Computed values

Formula; Symmetry; Functional; Remark; Result; expt.
Cs2AgBiCl6 double perovskite; Fm-3m; r2SCAN+D3; -; cell parameter a 10.748 Å; a = 10.793 Å (293 K, diffraction)
NaCl-type YbS; -; r2SCAN0; -; cell parameter a 5.692 Å; a = 5.691 Å
monoclinic K2EuGeSe5; P2_1/c; r2SCAN+D3; -; spin magnetic moment μ_S on the europium atom 6.82 μB; -
o-LiBH4; -; BLYP; it relaxed far from the starting structure; computed direct gap E_g^dir 6.62 eV; -